AIS (AgInS$_2$) (Pmn2$_1$, #31), tellurium at the sulfur position (next to 1 Ag and 3 In), on 1 of 16 sublattice sites | r²SCAN | lattice constant a 4.172 Å | lattice constant b 8.384 Å | lattice constant c 5.796 Å | mean distance from the doped site to its 4 nearest neighbours 2.914 Å | change in volume per atom 1.517 %
ordered InP$_{0.125}$As$_{0.375}$Sb$_{0.5}$ (Cm, #8) | r²SCAN | lattice constant a 7.722 Å | lattice constant b 4.460 Å | lattice constant c 29.32 Å
Cu$_2$ZnGeTe$_4$ (I-42m, #121) | r²SCAN | lattice constant a 6.026 Å | lattice constant c 11.98 Å [experimental value: a = 5.999, c = 11.918 Å (powder X-ray diffraction)]
La$_2$OS$_2$ (Ibam, #72), fluorine at the oxygen position, on 1 of 6 sublattice sites | r²SCAN | lattice constant a 6.487 Å | lattice constant b 11.71 Å | lattice constant c 5.914 Å | mean distance from the doped site to its 4 nearest neighbours 2.502 Å | change in volume per atom -0.569 %